First-principles data

| Crystal | Symmetry | Case | Functional | Remark | Theoretical bandgap [eV] | measured |
|---|---|---|---|---|---|---|
| ErPtBi | F-43m | -1% biaxial strain in the (001) plane | HSE06 | - | 0.00 | - |
| PdRhCo3 | Cmmm | - | r²SCAN | - | 0.00 | - |
| CsRbV2N4 | F-43m | - | LAK | - | 0.98 | - |
| NiVF6 | R-3 | - | rVV10 | not the ground state | 0.00 | - |
| ZrWB4 | Immm | - | PBEsol | - | 0.00 | - |
| Ta2V4C3 | P3m1 | on the lattice of Ta2Nb4C3 | HISS | - | 0.00 | - |
| Sr2AlAsO6 | Fm-3m | - | HSE06 | - | 3.29 | - |
| AlB2-type BaGa2 | - | - | HSE06 | - | 0.00 | - |
| Ir4P4TeSe3 | R3 | with the lattice vectors of Ir4As4TeSe3 | HSE06 | - | 2.08 | - |
| AlN | R3m | [0001] axis strained uniaxially by -1.6% | DSH | - | 6.13 | unstrained AlN (wurtzite, P63mc): band gap = 6.2 eV (298 K) |
| NbRuZn | P63/mmc | - | r²SCAN | - | 0.00 | - |
| PtCo3Al4 | P4/mmm | - | HSE06 | - | 0.00 | - |
| In2Al2PAs3 | R3m | sheared by +3.38% between the [1-100] and [11-20] axes | HSE06 | - | 1.37 | - |
| Hf2V3Cr | R-3m | - | PBEsol | - | 0.00 | - |
| Sr3Ca3SnS8 | R-3m | uniaxial [11-20] strain of +3%, laterally clamped | OFR2 | - | 1.23 | - |
| NaScAs2O7 | C2 | - | DD-RSH-CAM | - | 8.18 | - |
| ZrZnGa2 | P4/mmm | - | HSE06 | - | 0.00 | - |
| Cu2InGaO4 | C2/m | - | HSE06 | - | 1.88 | - |
| MnO | Cmc21 | - | HSE06 | doubtful: it relaxed to a cell whose proportions differ from the given one's by over 8% | 1.95 | MnO (Fm-3m): band gap = 3.6 eV |
| Nb2AlC | R-3m | -1.5% (0001) biaxial strain | rMS-RPBEl | - | 0.00 | unstrained Nb2AlC (MAX phase): band gap = 0 eV (metallic, no gap) |
| SrBiBS4 | C2/m | ε_biax = +2.4% in the (100) plane, all other strains zero | rev-vdW-DF2 | - | 1.94 | - |
| PtNi2Ga | P4/mmm | - | TM | - | 0.00 | - |
| CuAlSeS | Cm | - | HSEsol | doubtful | 0.43 | - |
| CuBC4N4 | P-43m | -1.2% (111) biaxial strain | r²SCAN | - | 3.43 | - |
| downeyite (SeO2) | - | -3% (001) biaxial strain | LDA | - | 3.16 | - |
| tetragonal AgGaS2 | - | [001] axis strained uniaxially by +0.75% | HSE06 | - | 2.22 | unstrained AgGaS2 (I-42d): band gap = 2.65 eV |
| TiTaWPt | F-43m | - | LDA | - | 0.00 | - |
| ordered Eu5Mg0.5Cd0.5 | I4/mmm | - | PBEsol | - | 0.00 | - |
| CuPb2As3 | Cc | +3% (010) biaxial strain | HISS+SOC | - | 0.00 | - |
| AlB2N3 | Cm | P = 10 GPa | HSE06 | - | 3.91 | - |
| WZ AlAs | - | - | GLLB-SC | - | 2.93 | AlAs (phase not stated): band gap = 2.2 eV (at 0 or 4 K) |
| RbKCa2Sb2 | P4mm | - | WC | - | 1.46 | - |